Simulation summary

Calculations on an InHo2(0001) slab (P63/mmc) (terminated by half a layer of Ho, with HoIn beneath) with r²SCAN yield a scalar surface stress ½ Tr f (positive if tensile) of 0.9 N/m. Calculations on the (0001) surface of KErTe2 (R-3m) (ending in half a plane of K over Te, from the bulk band edges) with HSE (remark: 4f levels left out) yield an electron affinity χ of 0.12 eV. With r2SCAN with HSE06 band edges, we obtain for a substitutional Te impurity at the Sb site in Na2Sb4O7 (C2/c) (Wyckoff position 8f (0.21, 0.43, 0.28)) a no-phonon line energy for hole trapping by the defect in charge state -3 of 2.56 eV, a Franck–Condon relaxation energy on hole trapping by the -3 charge state of 0.91 eV, a mean energy of the phonons coupled to hole capture by a centre of charge -3 of 31 meV, a classical barrier height Eb for nonradiative h⁺ capture at q = -3 of 0.74 eV, a peak emission energy Eem for hole capture at charge -3 (if radiative) of 1.65 eV and an emission FWHM at room temperature for hole capture in charge state -3 of 0.54 eV. With r2SCAN+rVV10, we obtain for a rock-salt BaTe(210) slab (Fm-3m) (BaTe-terminated, with BaTe beneath) a Δz of surface Ba (positive away from the slab center) of -0.13 Å and a Δz of surface Te (positive away from the slab center) of 0.01 Å. With r2SCAN+rVV10 with HSE06 band edges, we obtain for the Cl self-interstitial in Al3DyCl12 (P3112) (at the chemical potential limit most favorable to the defect) a formation energy in the +1 charge state with the Fermi level at the valence band maximum of 0.48 eV, a formation energy in the 0 charge state with the Fermi level at the valence band maximum of 1.85 eV and a formation energy in the -1 charge state with the Fermi level at the valence band maximum of 3.26 eV. With r²SCAN, we obtain for a Ru3HfBa4O12(10-11) slab (R-3m) (Hf-terminated, with Ba beneath, from the bulk band edges) an electron affinity χ of 3.29 eV. Experimentally, NbInO4 (P2/c) has a volume of 11.96 Å³/atom (diffraction). Calculations on NbInO4 (P2/c) with r²SCAN yield a V/N of 12.1 Å³/atom. With r²SCAN, we obtain for the (001) surface of B4C (P1) (ending in B3C over 2 B, 2 B, C, C and 2 B) a workfunction of 5.71 eV. With r²SCAN, we obtain for the (101) surface of CaBiCr2O8 (I-4m2) (ending in Bi over 2 O) a workfunction of 3.90 eV. Calculations on an Ag2GeO3(001) slab (P212121) (Ag-terminated, with O beneath) with r²SCAN yield a scalar surface stress ½ Tr f (positive if tensile) of -0.6 N/m. Calculations on a randomly substituted solid solution of Sr0.25Ba0.75Cu2Ga (R-3m) with r²SCAN yield a mixing enthalpy of 2.8 meV atom⁻¹, an alloy interaction parameter of 0.060 eV per shared site, a ρ_calc of 6.05 g/cm3 and a volume in excess of the Vegard's law prediction of 0.2 %. With r2SCAN+rVV10 with HSE06 band edges, we obtain for an interstitial H atom in MgCu2SiTe3S (Cm) a (+1/-1) defect level above the top of the valence band of 0.46 eV and a (+1/-1) defect level below the bottom of the conduction band of 1.26 eV. With r2SCAN with HSE06 band edges, we obtain for a substitutional Fe impurity at the Cu site in CdCu2GeSe3S (Cm) (at the chemical potential limit most favorable to the defect) a formation energy in the +1 charge state with the Fermi level at the valence band maximum of -0.02 eV, a formation energy in the 0 charge state with the Fermi level at the valence band maximum of 0.90 eV and a formation energy in the -1 charge state with the Fermi level at the valence band maximum of 2.66 eV. Calculations on a substitutional La impurity at the Ba site in Ba2SiSe4 (P21/m) (2e site at (0.21, 0.25, 0.04), most favorable growth conditions for the defect) with r2SCAN+rVV10 with HSE06 band edges (remark: further charges may be stable) yield a formation energy in the +1 charge state with the Fermi level at the valence band maximum of -1.32 eV and a formation energy in the -1 charge state with the Fermi level at the valence band maximum of 3.84 eV. With r²SCAN, we obtain for a neutral Ni vacancy in Al4CuNi15 (P4/mmm) (4i, frac. coords. 0 0.5 0.1, μ_Ni at the Ni-rich limit) a formation energy of 1.59 eV. Calculations on a Cu5Na2Si4O14(122) slab (P-1) (terminated by O (out of SiO), with O, Si, Si (out of SiO) and O beneath) with r²SCAN yield a Δz of surface O (positive away from the slab center) of -1.56 Å. With HSE, we obtain for interstitial H in CuAlTeSe (Cc) a (+1/-1) defect level above the top of the valence band of 0.68 eV and a (+1/-1) defect level below the bottom of the conduction band of 1.48 eV. With r²SCAN, we obtain for an Ag2Ca6Sr(001) slab (C2/m) (Ca-terminated, with Ca and Ag beneath) a workfunction of 2.74 eV. With r2SCAN with HSE06 band edges, we obtain for an O vacancy in ordered Ga1.5Al0.5O3 (R-3) (Wyckoff position 18f (0.01, 0.7, 0.12)) (remark: further charges may be stable) a (+2/0) defect level above the top of the valence band of 3.31 eV and a (+2/0) defect level below the bottom of the conduction band of 1.96 eV. Calculations on the (0001) surface of CsC8 (P6222) (ending in half a plane of Cs over 8 C) with r²SCAN yield a surface formation energy of 0.25 J/m^2. Calculations on a Mg6Sc2Y(0001) slab (P6/mmm) (YSc2-terminated, with 6 Mg beneath and, on the other side, terminated by 6 Mg, with YSc2 beneath) with r²SCAN yield an average surface energy of the two slab faces of 1.07 J/m^2 and an isotropic part of the mean tensile surface stress of 0.5 N/m. With r²SCAN, we obtain for a ScCuBaSeS2(130) slab (Cmcm) (Cu-terminated, with Ba beneath, from the bulk band edges) an electron affinity χ of 2.81 eV. Calculations on a substitutional Cl impurity at the O site in ordered Hf0.75Ti0.25O2 (I-42m) (8i site at (0.22, 0.22, 0.41)) with r2SCAN with HSE06 band edges yield an unpaired electron number in the q = +1 state of 0.00 and an unpaired electron number in the q = 0 state of 1. Calculations on an O vacancy in triclinic CaGe2O5 (2i site at (0.07, 0.93, 0.25), under the growth conditions most favorable for the defect) with r2SCAN with HSE06 band edges (remark: further charges may be stable) yield a formation energy in the +2 charge state with the Fermi level at the valence band maximum of -3.97 eV, a formation energy in the +1 charge state with the Fermi level at the valence band maximum of -1.00 eV, a formation energy in the 0 charge state with the Fermi level at the valence band maximum of 1.80 eV, a formation energy in the -1 charge state with the Fermi level at the valence band maximum of 5.98 eV and a formation energy in the -2 charge state with the Fermi level at the valence band maximum of 10.22 eV.